Calculated properties

SrBF5 (Pmn2_1); GGA-PBEsol; onset of strong absorption (10 per μm): 8.713 eV; reflectance at 589 nm: 3.919 %; refractive index at 589 nm: 1.494; extinction coefficient at 589 nm: 0.000; refractive index at 193 nm: 1.600; extinction coefficient at 193 nm: 0.000
C11H13ClN2O (P-1), +0.5% uniaxial strain along [100]; r2SCAN+D3(BJ); volume: 9.4 Å³ per atom [expt.: unstrained C11H13ClN2O (P-1): volume 9.93 Å³/atom (296 K, diffraction)]